Formula, Space group, Case, measured, Functional, Remark, Result
Bi2OS2, "P4/nmm, No. 129", Ag_i defect, -, a hydrogen-like model (on r2SCAN+rVV10's band mass), a hydrogen-like estimate, donor ionization energy 0.00 eV; distance of the deepest charge transition level from the closer band edge 0.00 eV
Sc2Mg2Hf, R-3m, -, -, DFT (r2SCAN), -, rigidity modulus 20 GPa; E 54 GPa
GaGe2Bi, I-42d, -, -, r2SCAN+rVV10, -, rigidity modulus 32 GPa; E 80 GPa
Fe2Zr3Si3, "Cmcm, No. 63", -, -, DFT (r2SCAN), -, calculated density 6.10 g/cm^3; signed distance to the hull of all other phases (positive above) 27 meV per atom; atomisation energy per atom 5.80 eV/atom; density of states at the Fermi energy 0.41 per eV per atom
Ni7Fe5, "P4/mmm, No. 123", "(113) slab, slab: large", -, the study of adsorption in BEEF-vdW (on RPBE's structures), -, Bayesian error estimate σ for the adsorption energy of hydrogen (BEEF-vdW) 0.07 eV; Bayesian error estimate σ for the adsorption energy of sulfur (BEEF-vdW) 0.14 eV; BEEF-vdW ensemble standard deviation of E_ads(H) − E_ads(S) 0.13 eV
NiLa16Si11, "P-4, No. 81", "(100) slab, NM calculation", -, DFT (r2SCAN), -, E_surf 0.88 J m⁻²
InAg3Cu, "Pnma, No. 62", -, -, DFT (r2SCAN), -, E_form 0.04 eV/atom
Li8Cd, I4/mmm, (110) surface, -, DFT (r2SCAN), -, E_surf 0.48 J m⁻²
monoclinic potassium hexafluoroyttrate, -, -, -, DFT (r2SCAN), -, electron self-trapping energy 0.57 eV; self-trapped electron level depth 2.65 eV
CdTl2Br2Cl2, "Ama2, No. 40", -, -, hybrid DFT (HSE06), -, computed minimum direct band gap 3.76 eV
In4Hf3, "P4/mbm, No. 127", -, -, DFT (r2SCAN), -, total magnetic moment per atom 0.00 μB per atom
mullite-type Fe4Bi2O9, -, compare: mixture, volume = 13.43 Å³/atom (diffraction), DFT (LDA), -, V_0 (LDA) 12.54 Å³ per atom; formation energy in the local density approximation -1.406 eV/atom; largest atomic magnetic moment in the local density approximation 3.16 μB
TaHfC, "F-43m, No. 216", -, -, DFT (r2SCAN), -, elongation of the equilibrium morphology 1; Wulff shape flatness 1; dominant facet family's share of the equilibrium crystal shape (ECS) area 75 %; ⟨γ⟩_Wulff 2.129 J m⁻²; nanoparticle formation energy (size 5 nm) -0.343 eV/atom; sphericity Ψ of the equilibrium particle shape 0.89
Ga6Co5, "Immm, No. 71", (123) slab, -, DFT (r2SCAN), -, vacuum work function 4.72 eV
GdNi5, P6/mmm, (21-31) surface, -, DFT (r2SCAN), -, vacuum work function 4.05 eV
sodium chromate(VI), "Cmcm, No. 63", -, -, G0W0@r2SCAN, -, computed minimum direct band gap (G0W0+SOC) 5.74 eV; computed offset of the smallest direct gap above the band gap in G0W0 with SOC 0.00 eV